Computed values

crystal & symmetry & case & theory & remark & result & measured \\
\hline
monoclinic ordered Mg2In0.5Ga0.5BiN4 & Pm & - & DFT-HSE06 & - & calculated Eg 1.43 eV & - \\
cubic AuPdTi2 & Fm-3m & lattice parameters set to Sc2PdAu values & TM & - & DOS within ~0.2 eV of EF 1.401 states/eV per atom; average Fermi velocity 2.534 10⁵ m/s; spin polarization near the Fermi level 40.16 %; largest local magnetic moment (spin contribution) 0.783 μ_B & - \\
orthorhombic Mo2PSi & Pmn21 & - & DFT-PBEsol & - & calculated Eg 0.00 eV & - \\
tetragonal CuHfP2 & P4/nmm & - & DFT (LDA) & - & formation energy -0.80 eV/atom & - \\
L-FOSb & - & - & PET-OMAD-S (machine-learned potential) & - & cell volume per atom 17.5 Å^3/atom & volume 16.62 Å³/atom (diffraction) \\
cubic AlCrNiTi & F-43m & +1.2% strain applied along the [001] axis & DFT-r2SCAN & - & theoretical density 5.489 g/cm3; average distance from each atom to its closest neighbor 2.632 Å; min. Ni–1NN distance 2.632 Å; largest Ni–ligand distance in the first coordination shell 2.632 Å; average Poisson strain -0.471 % & - \\
InCu2PSe4 & I-42m & - & DFT-r2SCAN & doubtful: the gap is so narrow that the bands may be inverted & harmonic mean of the directional hole effective masses 1.960 mₑ & - \\
monoclinic BaCu2Zn & C2/m & - & DFT (LDA) & doubtful & DOS within ~0.4 eV of EF 0.501 states/eV per atom & - \\